First-principles data

Al2GaP2As (space group P3m1, trigonal) / GW (G0W0@PBE) / calculated minimum direct energy gap 2.124 eV
In2GaAlAs4 (space group P-4m2, tetragonal) / PBE+D3 / formation energy per atom -0.31 eV atom⁻¹
HfTi4N5 (space group Immm) / DFT-PBE / cell volume per atom 10.1 A^3/atom
AuInSTe (space group I212121) / PET-OMat-S (machine-learned potential) (remark: without LO-TO splitting) / highest Γ-point phonon frequency 253 cm^-1
wurtzite AlP (space group P63mc), -2% uniaxial strain along [1-100] / BLYP / energy difference ΔE with respect to the unstrained lattice 3.410 meV per atom / axial stress under uniaxial loading (tensile positive) -2.476 GPa
Sc2InGaO6 (space group R32, rhombohedral), ordering with R32 symmetry, 100% of pairs unlike / optB88-vdW (remark: doubtful) / direction-averaged hole mass mh (harmonic mean) 2.342 m_e
Cu3Au-type CdPt3, with the lattice vectors of MnPt3 / MACE-MPA-0 (machine-learned potential) / Voigt–Reuss–Hill shear modulus 85.49 GPa / Young's modulus (Voigt–Reuss–Hill average) 232.1 GPa / stiffness matrix element C11 338.3 GPa / stiffness matrix element C12 237.3 GPa / stiffness matrix element C44 121.7 GPa / ν (Hill average) 0.357
α-Mg3Bi2 (space group P-3m1) / DFT (LDA) / bulk modulus 43 GPa [observed: bulk modulus 37 GPa (trigonal CaAl2Si2-type, 300 K, equation of state fit to powder XRD)]
Sn3TiS5Se3 (space group P3m1, trigonal) / rVV10 / mass per unit volume 4.636 g/cm3 / avg. NN distance rNN 2.621 Å / lattice parameter a 3.739 Å / c-axis length 23.71 Å / mean distance d_avg of the 6 nearest atoms from the Sn site 2.659 Å
Ag (space group Cmcm, orthorhombic) / DFT (r2SCAN) (remark: doubtful: it includes the strain energy of another functional's geometry) / energy relative to fcc 102.4 meV per atom
In4As3Sb (space group Pc) / DFT (r2SCAN) (remark: doubtful: it includes the strain energy of another functional's geometry) / formation energy per atom -0.34 eV atom⁻¹
Mn6SiSnC2 (space group P4/mmm, tetragonal), biaxial ε∥ = -1.2%, (001) plane / DFT-PBEsol / total magnetic moment per atom 0.55 μB per atom